r2SCAN meta-GGA gives Ta₂Mg₂O₅ (R3̄) (no spin) a mean atomic volume of 11.2 Å^3/atom.

r2SCAN meta-GGA predicts that ordered Hf₀.₅Ti₀.₅Mn₂ (R3m) has a mean atomic volume of 14.9 Å^3/atom.

r2SCAN+rVV10 gives tungsten disulfide (P6̄2c) a mean atomic volume of 18.9 Å^3/atom. Measurements on WS2 (R3m) find a volume of 17.74 Å³/atom (diffraction).

DD-RSH-CAM with spin-orbit coupling gives spinel MgY₂S₄ a theoretical E_g of 3.41 eV. As measured, MgY2S4 (monoclinic) has a band gap of 2.38 eV.